Crystal, Symmetry, Case, experiment, Functional, Remark, Result
MnFe2Co2Ni7 intermetallic, No. 115, -, -, MEAM (force field), without LO-TO splitting, top zone-centre optical mode 300 cm⁻¹
MgZnHf2O6 (magnesium zinc hafnium oxide), No. 146, biaxially strained by -1.6% in the (0001) plane, -, HSE06@PBE, -, theoretical min. direct gap 6.652 eV
LiInSn2O6 (lithium indium tin oxide), No. 25, biaxially strained by -0.5% in the (001) plane, -, DFT (PBEsol), -, distance from O to its farthest first-shell neighbor 2.284 Å; (001) out-of-plane strain 0.484 %
CoNiO2 (cobalt nickel oxide), No. 166, uniaxial [0001] strain of +1.5%, -, rigid-ion Morse (force field), doubtful: it relaxed to a cell whose proportions differ from the given one's by over 8%, strain energy E_s 1.822 meV per atom; longitudinal stress in uniaxial tension (+) or compression (−) 4.188 GPa
Al2Cu intermetallic, No. 164, "under biaxial strain of +2% in the (0001) plane, other dimensions fixed", -, DFT (PBE), -, DOS within ~0.2 eV of E_F 0.237 states/eV per atom; average electron speed at the Fermi level 10.17 10⁵ m/s
SrIn2Al2 intermetallic, No. 44, -, -, SevenNet-l3i5 (machine-learned potential), -, cell volume per atom 25.8 A^3/atom
Co4Rh3Al7 intermetallic, No. 156, -, -, SevenNet-l3i5 (machine-learned potential), without LO-TO splitting, top zone-centre optical mode 426 cm⁻¹
Zn4SeTe3, No. 160, uniaxial [0001] strain of +1.5%, -, DFT (PBE), -, theoretical bandgap energy 0.54 eV
PtPdSi, P3m1, +1.5% shear strain between [1-100] and [0001], -, DFT (PBEsol), -, DOS within ~0.2 eV of E_F 0.281 states/eV per atom
LiGaBr4, Cmmm, -, -, PBE+D3(BJ), -, CBM effective mass 0.27 m_0
C5Si, No. 156, biaxially strained by +0.75% in the (0001) plane, -, non-SCC DFTB+LJ (tight binding), -, CBM effective mass 0.57 m_0
Tb4SmMn2Bi intermetallic, No. 140, -, -, DFT (PBE), -, cell volume per atom 26.7 A^3/atom
TlCdLaMoO6, No. 216, -, -, AM05, -, directionally averaged hole effective mass (harmonic mean) 1.238 m_0
ZrMo5N6 (zirconium molybdenum nitride), No. 12, -, -, DFT (PBEsol), -, shortest bond length from Zr to its first coordination sphere 2.228 Å; distance from Zr to its farthest first-shell neighbor 2.231 Å
Ag3IBr2, No. 164, -, -, DFT (r2SCAN), -, bulk modulus K 43 GPa
In2GaSb3 (indium gallium antimonide), No. 36, -, -, PET-OMat-S+D3(BJ) (machine-learned potential), -, heat of formation -0.04 eV per atom
TiSnS3Te, No. 156, -, -, LAK, doubtful, DOS within ~0.2 eV of E_F 0.144 states/eV per atom
SnGe2 (tin germanide), No. 187, -, -, PET-MAD-S 1.6+D3(BJ) (machine-learned potential), -, cell volume per atom 26.8 A^3/atom
TiRuPb intermetallic, No. 189, under 2 GPa, -, DFT-LDA, -, DOS within ~0.2 eV of E_F 0.657 states/eV per atom
GaAl2P3 (gallium aluminum phosphide), No. 36, "Cmc21 ordering, 56% unlike pairs", -, HSE06@PBE, -, theoretical bandgap energy 2.48 eV
BiInS3 (bismuth indium sulfide), No. 11, -, "BiInS3 (Pnma): band gap = 1.3 eV (film, 500 nm, optical absorption)", PBE0@PBE, -, theoretical bandgap energy 2.56 eV
ScInN2 (scandium indium nitride), No. 8, -, -, DFT (r2SCAN), -, CBM effective mass 0.52 m_0
Ta3VSe16I2, No. 22, -, -, PET-OMat-S (machine-learned potential), -, frequency of the lowest Γ-point optical mode (negative values denote imaginary frequencies) 33.11 cm⁻¹
ZrSnSe4 (zirconium tin selenide), No. 10, under 4 GPa, -, DFT-LDA, -, cell volume per atom 22.8 A^3/atom
Mo2FeCo3Ga2 intermetallic, No. 224, -, -, DFT (PBE), -, maximum site-projected spin moment 1.370 Bohr magnetons
NbRu2Mo intermetallic, No. 99, -, -, PET-OMat-S (machine-learned potential), -, elastic stiffness constant C44 64.56 GPa; Hill-averaged Poisson ratio 0.382
wurtzite SiC, -, wurtzite starting geometry, -, non-SCC DFTB (tight binding), -, "E − E(P63mc, form 1) 10.78 meV per atom"
MgCd2ZnS4 (magnesium cadmium zinc sulfide), No. 156, uniaxial [11-20] strain of -0.8%, -, PET-OMat-S (machine-learned potential), -, strain energy E_s 0.259 meV per atom; longitudinal stress in uniaxial tension (+) or compression (−) -0.443 GPa
CuPt-ordered Ga2PAs, -, uniaxial [0001] strain of +1.5%, -, DFT (PBE), -, frequency of the lowest Γ-point optical mode (negative values denote imaginary frequencies) 70.96 cm⁻¹
Hf4ZrC2N3, No. 44, "under biaxial strain of +3% in the (001) plane, other dimensions fixed", -, DFT (PBE), -, "DOS within ~0.2 eV of E_F 0.255 states/eV per atom; strain energy E_s 39.18 meV per atom; average in-plane normal stress (+ tensile, − compressive) 16.28 GPa"
wurtzite ZnS, P63mc, started as wurtzite, volume = 19.81 Å³/atom (diffraction), PET-MAD-S 1.6 (machine-learned potential), -, cell volume per atom 19.6 A^3/atom
Os2BSb, No. 4, -, -, DFT (PBE), -, heat of formation 0.38 eV per atom